{"formula": "InGaAlAs3", "sg": "Imm2", "case": "(010) surface, 8.3 Å film", "xc": "DFT-PBEsol", "theoretical minimum direct energy gap [eV]": 1.089}
{"formula": "Zr4Ni3PdSn4", "sg": "P-43m", "xc": "PET-OMat-S (machine-learned potential)", "average volume per atom [A^3/atom]": 19.9}
{"formula": "tetradymite-type Bi2Te2Se", "sg": "R-3m", "case": "sheet, 3 layers", "xc": "vdW-DF2", "theoretical E_gap [eV]": 0.50, "observed": "Bi2Te2Se (R-3m): band gap = 0.3 eV (n-type)"}
{"formula": "aluminium nitride", "case": "Se_N, +0.75% biaxial strain in the (0001) plane, 1/18 doping", "xc": "DFT-PBEsol", "lattice parameter along the a axis [Å]": 3.138, "lattice parameter c [Å]": 5.111, "average bond length at the dopant site (4 nearest neighbors) [Å]": 2.330, "relative variation of the volume per atom [%]": 3.067}
{"formula": "Na3AsSe4", "sg": "P-421c", "xc": "DFT (LDA)", "remark": "doubtful: it includes the strain energy of another functional's geometry", "formation energy per atom [eV/atom]": -0.65}
{"formula": "MoFeAl", "sg": "I4mm", "case": "(100) surface, 7.1 Å film", "xc": "DFT-PBEsol", "remark": "doubtful", "work function φ [eV]": 3.99}
{"formula": "ReRu", "sg": "P3m1", "case": "Pt_Ru (site 3 of 5), with 6.67% platinum", "xc": "DFT-PBEsol", "lattice parameter along the a axis [Å]": 2.727, "lattice parameter c [Å]": 21.71, "average bond length at the dopant site (12 nearest neighbors) [Å]": 2.709, "relative variation of the volume per atom [%]": 0.300}
{"formula": "sulvanite-type copper tantalum sulfide", "case": "Cl_S, with 6.25% chlorine", "xc": "DFT-PBEsol", "lattice parameter along the a axis [Å]": 5.445, "average bond length at the dopant site (4 nearest neighbors) [Å]": 2.648, "relative variation of the volume per atom [%]": 0.470}
{"formula": "β-tin Si", "sg": "I41/amd", "case": "Ga substituting for Si, 1 in 32", "xc": "DFT-PBEsol", "lattice parameter along the a axis [Å]": 4.778, "lattice parameter c [Å]": 2.653, "average bond length at the dopant site (6 nearest neighbors) [Å]": 2.607, "relative variation of the volume per atom [%]": 0.721}
{"formula": "MgCd2ZnTe4", "sg": "I-4", "case": "Bi substituting for Te, 6.25% Bi", "xc": "DFT (LDA)", "remark": "doubtful", "net spin magnetisation per cell [μB]": 0.981, "largest local magnetic moment (spin contribution) [μB]": 0.411}
{"formula": "Pt3Ni5Si8", "sg": "Pm", "xc": "DFT-PBEsol", "remark": "doubtful: it includes the strain energy of another functional's geometry", "formation energy per atom [eV/atom]": -0.63}
{"formula": "Pb₃ZrTi₂O₉", "sg": "Pmm2", "case": "Cl_O (site 3 of 6), 1/18 substitution", "xc": "DFT-HSE06", "theoretical energy separation between the highest filled and lowest empty states [eV]": 0.000}
{"formula": "disodium tetrasulfide(110) surface", "sg": "I4̄2d", "case": "6.9 Å slab", "xc": "DFT-PBE", "mean distance to the closest neighbouring atom [Å]": 2.312, "vertical distance between the film's topmost and bottommost nuclei [Å]": 6.747, "min. internuclear distance [Å]": 2.063}
{"formula": "beta-gallium monoselenide", "case": "2D slab, 1-layer-thick film", "xc": "HSE06@PBE", "CBM depth below vacuum [eV]": 3.46, "observed": "GaSe (phase not stated): electron affinity = 3.35 eV"}
{"formula": "TiSiC₂(112̄0) surface", "sg": "P3m1", "case": "8.1 Å slab", "xc": "HSEsol", "theoretical E_gap [eV]": 1.79}
{"formula": "ilmenite-type magnesium titanium trioxide(0001) surface", "case": "18.5 Å slab", "xc": "HSEsol", "VBM depth below vacuum [eV]": 6.81}
{"formula": "Ge₂SSe", "sg": "Pmc2₁", "case": "2D slab, 2L", "xc": "rev-vdW-DF2", "theoretical minimum direct energy gap [eV]": 1.261, "observed": "bulk Ge2SSe (alloy, Pnma): smallest direct gap = 1.38 eV (polarised absorption and photoreflectance)"}
{"formula": "MoSeTe", "sg": "P3̄m1", "case": "2D slab, 1-layer-thick film", "xc": "DFT (LDA)", "theoretical minimum direct energy gap [eV]": 1.333}
{"formula": "CdCo₂Sb₂P₆O₂₄", "sg": "R3̄", "xc": "DFT-PBE", "formation energy per atom [eV/atom]": -1.77}
{"formula": "HfScN₂", "sg": "P4/mmm", "xc": "DFT (LDA)", "mean density of states in a window of roughly ±0.4 eV centred on EF [states/eV per atom]": 0.196, "highest Γ-point phonon frequency of the simulation cell [cm^-1]": 535.1, "energy of mixing ΔE_mix (reference states: HfN and ScN, both in space group Fm3̄m) [meV per atom]": -90.78}
{"formula": "LaCu₂Si₂(100) surface", "sg": "I4/mmm", "case": "6.2 Å slab", "xc": "DFT-r2SCAN", "theoretical E_gap [eV]": 0.00, "observed": "bulk LaCu2Si2 (ThCr2Si2 type, I4/mmm): band gap = 0 eV (a metal, no gap)"}
{"formula": "PbSn₄Se₅(100) surface", "sg": "I4/mmm", "case": "6.3 Å slab", "xc": "DFT-PBEsol", "surface energy [J m-2]": 0.54}
{"formula": "CaCdF₄(100) surface", "sg": "C2/m", "case": "6.2 Å slab", "xc": "PBEsol+D3", "remark": "doubtful: it includes the strain energy of another functional's geometry", "surface energy [J m-2]": 0.68}
{"formula": "cadmium gallium oxide spinel", "case": "neutral V_O, 28-atom host supercell", "xc": "AM05", "theoretical width of the largest electronic gap close to EF [eV]": 0.689, "theoretical energy separation between the highest filled and lowest empty states [eV]": 0.689, "observed": "undoped CdGa2O4 (Fd-3m): band gap = 3.5 eV (powder, diffuse reflectance)"}